Simulation summary

[MACE-MPA-0 (machine-learned potential)] InScSi2O7 [C2], +1% [010] uniaxial strain: cell volume per atom = 12.2 A^3/atom
[MACE-MPA-0 (machine-learned potential)] spinel TiCrCuS4 [Imma], (100) in-plane biaxial strain of -0.5%: cell volume per atom = 17.7 A^3/atom
[MACE-MPA-0 (machine-learned potential)] Re3Al [R-3m]: E_f = 0.09 eV atom⁻¹
[PBE+D3(BJ)] Ta2NiS5 [Cmcm], +0.5% biaxial strain in the (010) plane (remark: without LO-TO splitting): highest Γ-point phonon frequency = 397 1/cm [experimental value: Ta2NiS5 (Cmcm): highest zone-centre phonon = 393 cm⁻¹ (the highest Raman-active mode, by Raman scattering, on a single crystal)]
[WC] ZnHgTe2 [R3m] (remark: doubtful: the gap is so narrow that the bands may be crossed or inverted): theoretical direct band gap = 0.020 eV
[LDA] PbGeAs2, free-standing 2D crystal, in the unit cell of PbSiAs2: theoretical VBM–CBM gap = 0.00 eV
[PBEsol] BiCaNa3Se4 [P-43m]: average ε∞ = 5.593, mean long-wavelength refractive index = 2.365, birefringence Δn (ne − no) = 0.000
[GW (G₀W₀@PBE)] LuYO3 [P3m1], +0.8% [0001] uniaxial strain (remark: doubtful: the result may have an error that comes from the set-up or the analysis): theoretical direct band gap = 4.423 eV
[PBEsol] Sn2Co2CuAg3 [P-4m2]: cell volume per atom = 15.3 A^3/atom
[PBE] ZnHgCdSe3 [P3m1] (remark: doubtful: the pseudopotential, basis or grid may have caused an error; without LO-TO splitting): highest Γ-point phonon frequency = 221 1/cm
[vdW-DF-cx] PbZn2P2 [P-4m2]: cell volume per atom = 19.4 A^3/atom
[LAK] SnGeSi4 [Cm], ε = +2.4% along [100], all other strain components zero: theoretical direct band gap = 0.479 eV